{"compound": "Mn₃Al₂VO₈", "space_group": "C2/m", "method": "r2SCAN meta-GGA", "magnetic moment [μB/atom]": 0.3}
{"compound": "PbFe₂ZrO₆", "space_group": "R3", "system": "+1% uniaxial strain along [0001]", "method": "SevenNet-0 (machine-learned potential)", "energy relative to the unstrained cell [meV/atom]": 0.509, "uniaxial stress, positive in tension [GPa]": 1.304}
{"compound": "HfSn₂GeO₈", "space_group": "Cm", "method": "DFT (PBE)", "calculated band gap [eV]": 1.8}
{"compound": "PbCdS₂", "space_group": "P3m1", "system": "at 1.5 GPa", "method": "DFT (PBE)", "hole mass (harmonic mean over directions) [m_e]": 0.764}
{"compound": "Ga₃N₂P", "space_group": "P3m1", "method": "DFT (PBEsol)", "lattice constant a [Å]": 3.384, "lattice constant c [Å]": 16.92, "density [g/cm³]": 5.308, "mean distance to the nearest neighbour [Å]": 2.013}
{"compound": "MgZnO₂", "space_group": "P4mm", "system": "+1.5% uniaxial strain along [001], other dimensions held", "method": "DFT (PBEsol)", "lowest optical phonon at the zone centre (negative if imaginary) [cm⁻¹]": 97.91, "mean electronic relative permittivity": 4.249, "long-wavelength refractive index (mean over directions)": 2.061, "birefringence (extraordinary less ordinary index)": -0.025}
{"compound": "NdOBr", "space_group": "Cmme", "system": "+1.5% uniaxial strain along [100]", "method": "DFT (PBEsol)", "largest spin moment on one atom [μB]": 2.832, "energy relative to the unstrained cell [meV/atom]": 1.441, "uniaxial stress, positive in tension [GPa]": 1.513}
{"compound": "CaCd₂As₂", "space_group": "P-3m1", "system": "+1.5% biaxial strain in the (0001) plane", "method": "WC", "volume [Å³/atom]": 24, "experiment": "unstrained CaCd2As2 (P-3m1): volume = 23.99 Å³/atom (diffraction)"}
{"compound": "WPN₃", "space_group": "Amm2", "system": "+2% biaxial strain in the (010) plane, other dimensions held", "method": "DFT (PBEsol)", "energy relative to the unstrained cell [meV/atom]": 17.59, "mean in-plane stress, positive in tension [GPa]": 10.39}
{"compound": "Ti₄Ni₃P₈", "space_group": "P-4m2", "method": "DFT (PBE)", "density of states within about 0.4 eV of the Fermi level [states/eV per atom]": 0.461}
{"compound": "ruthenium tetraoxide (RuO₄)", "space_group": "C2/c", "system": "+0.75% biaxial strain in the (100) plane", "method": "DFT-LDA", "energy relative to the unstrained cell [meV/atom]": 0.225, "mean in-plane stress, positive in tension [GPa]": 0.386}
{"compound": "gold monoselenide (AuSe)", "space_group": "P6₃mc", "method": "r2SCAN+rVV10", "density of states within about 0.2 eV of the Fermi level [states/eV per atom]": 0.696}
{"compound": "AuAg", "space_group": "P-6m2", "method": "revPBE", "volume [Å³/atom]": 19}
{"compound": "Ga5AlP6", "space_group": "R3", "method": "PBE0@PBE", "calculated band gap [eV]": 2.8}
{"compound": "InAl₂As₂Sb", "space_group": "Cm", "method": "DFT (PBEsol)", "electron effective mass [m_e]": 0.05}
{"compound": "PbSnTe₂", "space_group": "R-3m", "method": "MACE-MPA-0 (machine-learned potential)", "volume [Å³/atom]": 34}
{"compound": "MoZn3", "space_group": "Pm-3m", "system": "on the lattice of TiZn3", "method": "DFT (PBE)", "remark": "doubtful", "mean Fermi velocity [10⁵ m/s]": 4.258}
{"compound": "double perovskite Ba₂CaIrO₆", "system": "+1.6% uniaxial strain along [001]", "method": "DFT (PBE)", "remark": "not the ground state", "density [g/cm³]": 6.580, "mean distance to the nearest neighbour [Å]": 2.188, "shortest distance from Ca to its first shell of neighbours [Å]": 2.266, "longest distance from Ca to its first shell of neighbours [Å]": 2.327, "mean transverse strain [%]": -0.338}
{"compound": "In6AlAs4Sb3", "space_group": "R3m", "system": "+2% biaxial strain in the (0001) plane", "method": "DFT (PBE)", "strain normal to the (0001) plane [%]": -1.111}
{"compound": "Si₂Sb₂O", "space_group": "Cmc2₁", "method": "DFT (PBE)", "remark": "doubtful: the gap is so narrow that the bands may be crossed or inverted", "calculated band gap [eV]": 0.1}
{"compound": "Pb₂TiSnO₆", "space_group": "Pmm2", "system": "+0.75% biaxial strain in the (001) plane", "method": "DFT (PBEsol)", "electron effective mass [m_e]": 0.57}
{"compound": "Mo₂SeTe₃", "space_group": "P3m1", "system": "-3% uniaxial strain along [0001], other dimensions held", "method": "rev-vdW-DF2", "energy relative to the unstrained cell [meV/atom]": 4.293, "uniaxial stress, positive in tension [GPa]": -1.954}
{"compound": "orthorhombic CaCl2", "space_group": "Pnnm", "method": "r2SCAN meta-GGA", "electron effective mass [m_e]": 0.90}
{"compound": "SnPbZr2O6", "space_group": "Pmm2", "method": "DFT (PBE)", "volume [Å³/atom]": 15}
{"compound": "DyFe4Si2", "space_group": "Pmn21", "method": "DFT (PBE)", "formation energy [eV/atom]": -0.5}
{"compound": "InGa₇P₅As₃", "space_group": "Cm", "method": "DFT (PBEsol)", "hole mass (harmonic mean over directions) [m_e]": 0.126}
{"compound": "HfTaNbN₃", "space_group": "Imm2", "system": "at 16 GPa", "method": "DFT (PBEsol)", "density of states within about 0.2 eV of the Fermi level [states/eV per atom]": 0.325}
{"compound": "Ge₃Si₃N₈", "space_group": "Pm", "system": "-3% biaxial strain in the (001) plane, other dimensions held", "method": "DFT (PBE)", "remark": "doubtful", "hole mass (harmonic mean over directions) [m_e]": 8.890}
{"compound": "ScInN2", "space_group": "C2/m", "method": "mBJ", "calculated band gap [eV]": 2.2}
{"compound": "Sc₂YN₃", "space_group": "I4/mmm", "method": "WC", "density of states within about 0.2 eV of the Fermi level [states/eV per atom]": 0.028}
{"compound": "Co₃Ni₂Si₁₀", "space_group": "Immm", "system": "+2.4% uniaxial strain along [100]", "method": "DFT (PBE)", "calculated band gap [eV]": 0.0}
{"compound": "AlBN₂", "space_group": "P-6m2", "system": "at 4 GPa", "method": "HSE06@PBE", "calculated smallest direct gap [eV]": 3.480}